Computed values

formula & space group & case & method & remark & result & measured \\
\hline
CsPbIF2 & P4/mmm & - & SevenNet-l3i5 (machine-learned potential) & - & GH 11.46 GPa; polycrystalline Young's modulus (Hill) 29.88 GPa; elastic stiffness constant C11 50.93 GPa; elastic stiffness constant C12 28.14 GPa; elastic stiffness constant C13 7.32 GPa; elastic stiffness constant C33 45.83 GPa & - \\
TaNbC₂ & Pmma, orthorhombic & on the lattice of TaNbN2 & SevenNet-l3i5 (machine-learned potential) & - & GH 167.5 GPa; polycrystalline Young's modulus (Hill) 433.1 GPa; Poisson's ratio νH in the Hill approximation 0.293; longitudinal wave speed cL in a polycrystal 7.093 km s⁻¹; transverse elastic wave velocity in the polycrystal 3.837 km s⁻¹; Debye temperature from elastic constants 575.5 K & - \\
Cd₄S₂SeTe & P3m1, trigonal & - & PET-OMat-S (machine-learned potential) & - & GH 14.93 GPa; polycrystalline Young's modulus (Hill) 40.33 GPa; elastic stiffness constant C11 65.74 GPa; elastic stiffness constant C12 36.36 GPa; elastic stiffness constant C13 31.04 GPa; elastic stiffness constant C33 75.61 GPa & - \\
Mg₄STe₃ & P4̄m2, tetragonal & - & PBE & - & GH 13.58 GPa; polycrystalline Young's modulus (Hill) 36.42 GPa; elastic stiffness constant C11 61.83 GPa; elastic stiffness constant C12 23.00 GPa; elastic stiffness constant C13 32.72 GPa & - \\
Al₃V₃N₈ & P6̄, hexagonal & - & PET-OMat-S (machine-learned potential) & - & GH 44.75 GPa; polycrystalline Young's modulus (Hill) 123.0 GPa; elastic stiffness constant C11 219.1 GPa; elastic stiffness constant C12 142.3 GPa; elastic stiffness constant C13 114.5 GPa; elastic stiffness constant C33 290.0 GPa & - \\
In₂AlP₂As & P3m1, trigonal & - & GFN1-xTB (tight binding) & - & GH 21.57 GPa; polycrystalline Young's modulus (Hill) 58.18 GPa; elastic stiffness constant C11 101.1 GPa; elastic stiffness constant C12 53.34 GPa; elastic stiffness constant C13 44.14 GPa; elastic stiffness constant C33 93.64 GPa & - \\
Mg₄SeTe₃ & Pmm2, orthorhombic & - & PBEsol & - & GH 12.45 GPa; polycrystalline Young's modulus (Hill) 33.74 GPa; Poisson's ratio νH in the Hill approximation 0.355; longitudinal wave speed cL in a polycrystal 3.875 km s⁻¹; transverse elastic wave velocity in the polycrystal 1.836 km s⁻¹ & - \\
LuNbO₄ & P2₁, monoclinic & - & MACE-MPA-0 (machine-learned potential) & - & GH 79.91 GPa; polycrystalline Young's modulus (Hill) 208.7 GPa; Poisson's ratio νH in the Hill approximation 0.306; longitudinal wave speed cL in a polycrystal 6.114 km s⁻¹; transverse elastic wave velocity in the polycrystal 3.232 km s⁻¹; Debye temperature from elastic constants 469.7 K & - \\
CdTe & - & on the lattice of HgTe & MACE-MPA-0 (machine-learned potential) & - & GH 12.00 GPa; polycrystalline Young's modulus (Hill) 32.01 GPa; elastic stiffness constant C11 41.12 GPa; elastic stiffness constant C12 27.62 GPa; elastic stiffness constant C44 17.63 GPa; Poisson's ratio νH in the Hill approximation 0.334 & unstrained CdTe (F-43m): shear modulus 14.2 GPa, Young's modulus 38.4 GPa; unstrained CdTe (zinc blende, F-43m): C11 53.3 GPa, C12 36.5 GPa, C44 19.6 GPa; unstrained CdTe (zincblende, F-43m): Poisson's ratio 0.41 \\
rock-salt CdS & Fm-3m & - & PBE & - & GH 33.83 GPa; polycrystalline Young's modulus (Hill) 87.83 GPa; elastic stiffness constant C11 120.0 GPa; elastic stiffness constant C12 48.82 GPa; elastic stiffness constant C44 32.69 GPa & CdS (P63mc): Young's modulus 41 GPa (polycrystal, 298 K); CdS (hexagonal, P63mc): shear modulus 15 GPa (293 K, polycrystal average from single-crystal data) \\
Mn2ZnS3 & C2/m & C2/m order & PET-OMat-S (machine-learned potential) & not the ground state & GH 37.19 GPa; polycrystalline Young's modulus (Hill) 93.53 GPa; highest zone-center phonon frequency of the computed cell 261.1 cm⁻¹; energy per atom referenced to the Immm atomic arrangement 1.033 meV/atom; Poisson's ratio νH in the Hill approximation 0.257; longitudinal wave speed cL in a polycrystal 5.104 km s⁻¹ & - \\
InGa3Sb4 & R3m & - & MACE-MPA-0 (machine-learned potential) & - & GH 22.83 GPa; polycrystalline Young's modulus (Hill) 58.82 GPa; elastic stiffness constant C11 82.50 GPa; elastic stiffness constant C12 30.15 GPa; elastic stiffness constant C13 25.20 GPa; elastic stiffness constant C33 90.75 GPa & - \\
TiSiC2 & P3m1 & - & PET-OMat-S (machine-learned potential) & - & GH 82.20 GPa; polycrystalline Young's modulus (Hill) 213.2 GPa; elastic stiffness constant C11 319.4 GPa; elastic stiffness constant C12 101.2 GPa; elastic stiffness constant C13 100.4 GPa; elastic stiffness constant C33 330.7 GPa & - \\
cubic WO₃ & - & on the lattice of ReO3 & r2SCAN+SOC & - & GH 144.7 GPa; polycrystalline Young's modulus (Hill) 374.5 GPa; elastic stiffness constant C11 774.9 GPa; elastic stiffness constant C12 67.24 GPa; elastic stiffness constant C44 71.48 GPa & - \\
PbSiGe₂ & R3m, rhombohedral & - & PET-MAD-S 1.6 (machine-learned potential) & - & GH 28.07 GPa; polycrystalline Young's modulus (Hill) 72.06 GPa; elastic stiffness constant C11 92.91 GPa; elastic stiffness constant C12 35.80 GPa; elastic stiffness constant C13 33.20 GPa; elastic stiffness constant C33 109.9 GPa & - \\
TaNb₂C₃ & Immm, orthorhombic & - & PET-MAD-S 1.6 (machine-learned potential) & - & GH 123.8 GPa; polycrystalline Young's modulus (Hill) 315.1 GPa; Poisson's ratio νH in the Hill approximation 0.272; longitudinal wave speed cL in a polycrystal 6.323 km s⁻¹; transverse elastic wave velocity in the polycrystal 3.539 km s⁻¹; Debye temperature from elastic constants 523.0 K & - \\
InScN₂ & P4̄m2, tetragonal & - & PET-OMAD-S (machine-learned potential) & - & GH 43.11 GPa; polycrystalline Young's modulus (Hill) 117.0 GPa; elastic stiffness constant C11 217.9 GPa; elastic stiffness constant C12 75.82 GPa; elastic stiffness constant C13 115.9 GPa; elastic stiffness constant C33 174.2 GPa & - \\
W₃Nb & P2/m, monoclinic & - & PET-OMAD-S (machine-learned potential) & - & GH 97.63 GPa; polycrystalline Young's modulus (Hill) 260.1 GPa; Poisson's ratio νH in the Hill approximation 0.332; longitudinal wave speed cL in a polycrystal 4.833 km s⁻¹; transverse elastic wave velocity in the polycrystal 2.424 km s⁻¹; Debye temperature from elastic constants 320.5 K & - \\
Sn2Si3C4Ge & Cm & - & SevenNet-l3i5 (machine-learned potential) & - & GH 67.33 GPa; polycrystalline Young's modulus (Hill) 174.4 GPa; elastic stiffness constant C11 226.0 GPa; elastic stiffness constant C12 86.82 GPa; elastic stiffness constant C13 92.09 GPa; elastic stiffness constant C33 294.1 GPa & - \\
Ir₂NiRhAl₈ & C222, orthorhombic & - & MACE-MPA-0 (machine-learned potential) & - & GH 60.01 GPa; polycrystalline Young's modulus (Hill) 140.5 GPa; Poisson's ratio νH in the Hill approximation 0.171; longitudinal wave speed cL in a polycrystal 4.777 km s⁻¹; transverse elastic wave velocity in the polycrystal 3.010 km s⁻¹; Debye temperature from elastic constants 392.1 K & - \\
ceria (CeO₂) & - & - & PBE & - & GH 70.61 GPa; polycrystalline Young's modulus (Hill) 186.7 GPa; elastic stiffness constant C11 331.8 GPa; elastic stiffness constant C12 95.81 GPa; elastic stiffness constant C44 49.41 GPa & shear modulus 82.7 GPa (cubic fluorite, ceramic, ultrasonic shear sound speed and XRD density), Young's modulus 200 GPa (ceramic, 297 K), C11 403 GPa (Brillouin scattering), C12 105 GPa (fluorite, single crystal, 298 K), C44 60 GPa (fluorite, single crystal, 298 K) \\
FeCo2PtB4 & Pm & - & PET-OMat-S (machine-learned potential) & - & GH 108.0 GPa; polycrystalline Young's modulus (Hill) 287.5 GPa & - \\
InGa₅P₆ & Cm, monoclinic & - & GFN1-xTB (tight binding) & - & GH 37.80 GPa; polycrystalline Young's modulus (Hill) 96.30 GPa & - \\
Hg₆SSe₅ & P3m1, trigonal & - & PET-MAD-S 1.6 (machine-learned potential) & - & GH 14.39 GPa; polycrystalline Young's modulus (Hill) 39.22 GPa; elastic stiffness constant C11 67.01 GPa; elastic stiffness constant C12 40.55 GPa; elastic stiffness constant C13 33.33 GPa; elastic stiffness constant C33 80.69 GPa & - \\
Ti₃InN₄ & Pm3̄m, cubic & - & PET-OMAD-S (machine-learned potential) & - & GH 136.9 GPa; polycrystalline Young's modulus (Hill) 347.2 GPa; elastic stiffness constant C11 462.2 GPa; elastic stiffness constant C12 143.2 GPa; elastic stiffness constant C44 123.6 GPa; Poisson's ratio νH in the Hill approximation 0.268 & - \\
BiSbSe3 & R3m & - & SevenNet-l3i5+D3(BJ) (machine-learned potential) & - & GH 17.72 GPa; polycrystalline Young's modulus (Hill) 46.13 GPa; elastic stiffness constant C11 73.66 GPa; elastic stiffness constant C12 30.27 GPa; elastic stiffness constant C13 28.51 GPa; elastic stiffness constant C33 41.77 GPa & - \\
diamond-cubic Ge & Fd-3m & - & r2SCAN & - & GH 56.71 GPa; polycrystalline Young's modulus (Hill) 134.8 GPa; elastic stiffness constant C11 127.0 GPa; elastic stiffness constant C12 44.56 GPa; elastic stiffness constant C44 70.24 GPa & shear modulus 56.4 GPa (treated as isotropic solid), Young's modulus 131.7 GPa (298 K), C11 128.5 GPa (single crystal, 298 K, adiabatic), C12 48.3 GPa (diamond, 300 K), C44 67.3 GPa (single crystal, 298 K) \\
GaAlAsSb & R3m, rhombohedral & - & MACE-MPA-0 (machine-learned potential) & - & GH 26.57 GPa; polycrystalline Young's modulus (Hill) 68.53 GPa; elastic stiffness constant C11 95.07 GPa; elastic stiffness constant C12 35.19 GPa; elastic stiffness constant C13 30.08 GPa; elastic stiffness constant C33 107.3 GPa & - \\
wurtzite SiGe & - & - & PBEsol & - & GH 56.93 GPa; polycrystalline Young's modulus (Hill) 138.5 GPa; total energy with respect to the P6̄m2 structure 5.72 meV/atom; Poisson's ratio νH in the Hill approximation 0.217; theoretical Vickers hardness (Hv, empirical model) 8.596 GPa & - \\
Hf₃ZrS₆Se₂ & Pm, monoclinic & - & PET-MAD-S 1.6+D3(BJ) (machine-learned potential) & - & GH 23.21 GPa; polycrystalline Young's modulus (Hill) 57.13 GPa & - \\
Si & - & - & PET-OMat-S (machine-learned potential) & - & GH 59.82 GPa; polycrystalline Young's modulus (Hill) 145.8 GPa; total energy with respect to the C2/m structure -71.63 meV/atom; Poisson's ratio νH in the Hill approximation 0.218; theoretical Vickers hardness (Hv, empirical model) 9.032 GPa; longitudinal wave speed cL in a polycrystal 8.528 km s⁻¹ & shear modulus 66.2 GPa, Young's modulus 160 GPa (300 K, nominal value), Poisson's ratio 0.28 (298 K), Knoop hardness 1150 kgf/mm² (cubic, 298 K), longitudinal speed of sound 9101 m/s \\
TlCu₇O₄ & C2/m, monoclinic & - & MACE-MPA-0 (machine-learned potential) & - & GH 7.87 GPa; polycrystalline Young's modulus (Hill) 22.79 GPa; Poisson's ratio νH in the Hill approximation 0.448; longitudinal wave speed cL in a polycrystal 3.537 km s⁻¹; transverse elastic wave velocity in the polycrystal 1.091 km s⁻¹; Debye temperature from elastic constants 150.3 K & - \\